Q: What does PBE give for Rh2O3(II)-type Al2O3?
A: The E_f is -2.9 eV atom⁻¹.
As measured, Al2O3 (rhombohedral, R-3c) has a formation enthalpy of -1675.7 kJ/mol (298 K).

Q: What does PBE give for the (110) surface plane of Pd-Pt-Ni compound PdPt2Ni (space group Pmmm) (4.5 Å film)?
A: The DOS within ~0.2 eV of E_F is 1.785 states/eV per atom, the spin polarization near the Fermi level is -46.23 % and the maximum site-projected spin moment is 0.904 μ_B.

Q: What does PBEsol give for a neutral Al vacancy defect (next to 6 Al and 4 Pt) in Pt-Cu-Al compound Pt2CuAl6 (space group P-3m1) (36-atom cell, from the pure elements) (remark: doubtful)?
A: The formation energy is 2.6 eV.

Task: estimate the PET-OMat-S (machine-learned potential) result for neutral Ge on the Ti site in TiVGe2Si2 (space group F222) (36-atom cell, from the pure elements).
Answer: formation energy 4.6 eV

Q: What does r²SCAN give for a neutral Fe vacancy in rhombohedral FeF3 (space group R-3c) (32-atom cell) (remark: not the ground state)?
A: The average outward relaxation of the first-neighbor shell around the defect is 0.194 Å and the greatest distance moved by any host atom is 0.224 Å.

Q: What does LDA give for a sheet of alpha-GeSe (space group Pnma) (2 layers)?
A: The E_vac − E_CBM is 3.8 eV.
When GeSe (Pnma) is measured, the electron affinity is 4.27 eV (ionisation energy less the band gap).

Q: What does rigid-ion Morse (force field) give for B3 MgO?
A: The volume per atom is 12 Å^3/atom.
Measurements on MgO (Fm-3m) find a volume of 9.35 Å³/atom (300 K, diffraction).

Q: What does r²SCAN give for scrutinyite-type SnO2(001) (5.3 Å film) (remark: doubtful: it includes the strain energy of another functional's geometry)?
A: The surface energy is 1.6 J/m2.

Task: estimate the r2SCAN+D3(BJ)-ATM result for TiZrC2 (space group P4/mmm).
Answer: E_f -1.0 eV atom⁻¹

Q: What does PBE give for neutral Ge on the Cr site in a sheet of ordered Ge0.5Si0.5CrSe3 (30-atom cell) (remark: doubtful: the moment doesn't fit the electron count, so bands are partly filled on this k-mesh)?
A: The theoretical E_LUMO − E_HOMO is 0.000 eV.

Task: estimate the PBE result for InAl2Ga3N6 (space group P1).
Answer: theoretical bandgap energy 2.1 eV

Q: What does LDA give for the (11-20) surface plane of Rh-Cu compound RhCu (space group P-6m2) (6.7 Å film)?
A: The DOS within ~0.2 eV of E_F is 1.663 states/eV per atom.

Q: What does rSCAN give for the (10-10) surface of wurtzite GaAs (space group P63mc) (13.8 Å film) (remark: doubtful: it includes the strain energy of another functional's geometry)?
A: The surface energy is 0.6 J/m2.
Experiment gives GaAs (zinc-blende, F-43m) a surface energy of 0.86 J/m² ((110) face).

Q: What does PBE+D3(BJ) give for an isolated sheet of CdSiS3 (space group P3m1) (1 layer)?
A: The avg. NN distance r_NN is 2.419 Å, the out-of-plane distance between the outermost atoms is 6.254 Å and the a is 3.460 Å.

Q: What does PBE give for the (001) surface of Au4Ag (space group Immm) (22.1 Å film)?
A: The DOS within ~0.2 eV of E_F is 0.273 states/eV per atom.

Q: What does r²SCAN give for the (100) surface plane of titanium niobium oxide (TiNbO4) (space group Cmmm) (10.0 Å film) (remark: doubtful: the average over energy may be far from the value at the Fermi level itself, and can even change the other way)?
A: The DOS within ~0.2 eV of E_F is 0.380 states/eV per atom.

Q: What does PBE give for a C-for-H substitution in fluorite-type NbH2 (space group Fm-3m) (1 in 16)?
A: The DOS within ~0.4 eV of E_F is 0.422 states/eV per atom.

Q: What does PET-OMat-S (machine-learned potential) give for the (100) surface plane of tantalum vanadium phosphide (TaVP2) (space group Imm2) (4.9 Å film)?
A: The surface energy is 2.5 J/m2.

Q: What does vdW-DF give for a W-for-Mo substitution in γ-MoC (space group P-6m2) (1 in 18)?
A: The DOS within ~0.4 eV of E_F is 0.220 states/eV per atom.

Q: What does rev-vdW-DF2 give for an isolated sheet of gamma-InSe (space group R3m) (1 layer)?
A: The harmonic mean of the directional hole effective masses is 3.753 m_0.

Task: estimate the LDA result for ordered Ge0.8Si0.2 (space group C2/m).
Answer: theoretical bandgap energy 0.4 eV
Measurements on Ge0.8Si0.2 (diamond, random alloy, Fd-3m) find a band gap of 0.85 eV (300 K).

Q: What does PBEsol give for the (110) surface plane of sphalerite (ZnS) (15.1 Å film)?
A: The E_vac − E_CBM is 3.7 eV.
Measurements on it find an electron affinity of 3.8 eV ((110) face, photoemission ionisation energy minus band gap).

Q: What does PBEsol give for ScSi2NbTe8 (space group Cm)?
A: The theoretical density is 6.207 g/cm³, the avg. NN distance r_NN is 2.681 Å, the a is 15.87 Å, the lattice parameter b is 3.819 Å, the c is 10.73 Å and the conventional unit-cell parameter β is 90.24 degrees.

Task: estimate the PBEsol result for a neutral Nb vacancy defect in sulvanite Cu3NbS4 (space group P-43m) (32-atom cell).
Answer: average outward relaxation of the first-neighbor shell around the defect -0.143 Å and greatest distance moved by any host atom 0.156 Å

Q: What does PBEsol give for the (11-20) surface plane of Ni-Pt compound NiPt (space group P-6m2) (6.7 Å film)?
A: The DOS within ~0.2 eV of E_F is 1.629 states/eV per atom, the spin polarization near the Fermi level is -47.96 % and the maximum site-projected spin moment is 0.830 μ_B.

Q: What does PBEsol give for barium gallium arsenide (BaGa2As2) (space group P2_1/c)?
A: The volume per atom is 25 Å^3/atom.
In the lab, it shows a volume of 25.62 Å³/atom (200 K, diffraction).

Q: What does PBEsol give for a neutral Ge vacancy defect (site 3 of 3) in ordered Si0.625Ge0.375 (space group P1) (32-atom cell, Ge-rich)?
A: The formation energy is 2.8 eV.

Q: What does optB88-vdW give for ε-HfH2(100) (space group I4/mmm) (6.9 Å film)?
A: The DOS within ~0.2 eV of E_F is 0.325 states/eV per atom.

Task: estimate the HSE06 result for a N-for-O substitution (next to 2 Nb) in barium iron niobium oxide (Ba2FeNbO6) (space group P4/mmm) (16.7% N).
Answer: total magnetic moment per cell 4.513 μ_B and maximum site-projected spin moment 3.914 μ_B

Q: What does PBE give for a neutral Cl vacancy defect (site 1 of 2) in ordered Cs0.5Rb0.5NiCl3 (space group P-6m2) (30-atom cell, from the pure elements)?
A: The formation energy is 1.8 eV.

Q: What does PBE give for ordered Al0.75In0.25N (space group P-43m)?
A: The longitudinal acoustic velocity (polycrystalline average) is 8.271 km s⁻¹, the transverse elastic wave velocity in the polycrystal is 4.677 km s⁻¹ and the elastic-constant Debye temperature T_D is 679.6 K.

Q: What does WC give for the (001) surface of CrB (space group Cmcm) (5.8 Å film) (remark: doubtful)?
A: The DOS within ~0.2 eV of E_F is 0.955 states/eV per atom.